Computed values

monoclinic Cu1 La2 O6 Ru1 (space group P2_1/m); r2SCAN (remark: the magnetic order is undecided); site magnetic moment (max.): 1.10 μB; magnetic polarization J: 0.00 T
monoclinic Ba2 Ni1 Rb7 (space group C2/m); r2SCAN; site magnetic moment (max.): 0.37 μB; magnetic polarization J: 0.01 T; unsigned degree of spin polarisation at EF: 2 %; energy gain of the FM state over the most stable alternative spin configuration: 4 meV per magnetic atom
tetragonal Cu1 Ga3 Gd1 (space group I4mm); r2SCAN (remark: the magnetic order is undecided); site magnetic moment (max.): 7.09 μB; magnetic polarization J: 0.93 T; unsigned degree of spin polarisation at EF: 15 %; energy gain of the FM state over the most stable alternative spin configuration: 1 meV per magnetic atom
cubic Eu3 N1 Sn1 (space group Pm-3m); r2SCAN; site magnetic moment (max.): 6.54 μB; magnetic polarization J: 1.84 T; unsigned degree of spin polarisation at EF: 96 %; energy gain of the FM state over the most stable alternative spin configuration: 10 meV per magnetic atom
tetragonal Cs1 Cu1 F3 (space group P4/mbm); r²SCAN+rVV10; site magnetic moment (max.): 0.71 μB; magnetic polarization J: 0.00 T; energy gain of the FM state over the most stable alternative spin configuration: -70 meV per magnetic atom
monoclinic F5 Fe1 Pd1 (space group C2/m); r²SCAN+U; site magnetic moment (max.): 3.95 μB; magnetic polarization J: 0.33 T
B35 FeGe; r2SCAN (remark: the magnetic order is undecided); site magnetic moment (max.): 2.34 μB; magnetic polarization J: 0.00 T; unsigned degree of spin polarisation at EF: 0.0 %; energy gain of the FM state over the most stable alternative spin configuration: -0.7 meV per magnetic atom [measured: ordered moment 1.67 μB (hexagonal, for Fe, 4.2 K); FeGe (P213): net moment 0.5 μB/atom (on a bulk sample)]
GdPt2Cd5 (space group Immm); r2SCAN (remark: the magnetic order is undecided); site magnetic moment (max.): 7.05 μB; magnetic polarization J: 0.00 T; unsigned degree of spin polarisation at EF: 0.0 %; energy gain of the FM state over the most stable alternative spin configuration: -4 meV per magnetic atom
Na4Fe7O12 (space group C2); r2SCAN; site magnetic moment (max.): 3.84 μB; magnetic polarization J: 0.00 T; energy gain of the FM state over the most stable alternative spin configuration: -65 meV per magnetic atom
monoclinic Li5 Nb1 Ni2 O8 (space group Pc); r2SCAN (remark: the magnetic order is undecided); site magnetic moment (max.): 0.86 μB; magnetic polarization J: 0.00 T; energy gain of the FM state over the most stable alternative spin configuration: -1 meV per magnetic atom
monoclinic Br1 Gd1 O4 W1 (space group C2/m); r²SCAN+rVV10 (remark: the magnetic order is undecided); site magnetic moment (max.): 6.87 μB; magnetic polarization J: 0.00 T; energy gain of the FM state over the most stable alternative spin configuration: 0.0 meV per magnetic atom
triclinic Ag1 F5 Mn1 (space group P-1); r²SCAN+U+rVV10; site magnetic moment (max.): 3.22 μB; magnetic polarization J: 0.38 T; unsigned degree of spin polarisation at EF: 100 %; energy gain of the FM state over the most stable alternative spin configuration: 30 meV per magnetic atom